AgVO2(IO3)2 (Pccn) was studied in DFT-LDA, where its volume equals 12.7 Å^3/atom.
Within revTPSS, NbN (Fm-3m) is found to have an orientation-averaged shear modulus G of 136 GPa, a Young's modulus (isotropic average) of 357 GPa, a Poisson coefficient ν in the isotropic approximation of 0.317, an elastic stiffness constant C11 of 732 GPa, an elastic stiffness constant C12 of 120 GPa and an elastic stiffness constant C13 of 120 GPa. As measured, it has a shear modulus of 165 GPa (Voigt average of elastic constants measured by neutron scattering), a Young's modulus of 400 GPa (sound velocity), a Poisson's ratio of 0.26 (sound velocity), a C11 of 608 GPa (295 K, neutron scattering) and a C12 of 134 GPa (295 K, neutron scattering).
Within OFR2, Cu2ZnSiS4 (CZSiS) (Pmn2_1) is found to have a volume of 17.7 Å^3/atom. When it is measured, the volume is 18.26 Å³/atom (296 K, diffraction).
trirutile cobalt(II) antimonate was studied in PBE0, where its calculated E_gap equals 2.74 eV. When CoSb2O6 (P42/mnm) is measured, the optical gap is 1.82 eV (powder, UV-visible spectroscopy).
TiAu2 (I4/mmm) was studied in r²SCAN+D4 (remark: in its own antiferromagnetic order), where its magnetic moment per atom equals 0.00 μB/atom.
LaNi12B6 (Cmc2_1) was studied in PBE+D3, where its magnetic moment per atom equals 0.00 μB/atom.
Within vdW-DF2, Ni3S4 (trinickel tetrasulfide) (Fd-3m) is found to have an E_f of -0.41 eV per atom. In the lab, it shows a formation enthalpy of -301.2 kJ/mol (298 K).
B2 IrAl was studied in DFT (PBEsol), where its E_f equals -0.93 eV per atom. As measured, IrAl (Pm-3m) has a formation enthalpy of -185 kJ/mol (give or take 0.018, by direct synthesis calorimetry).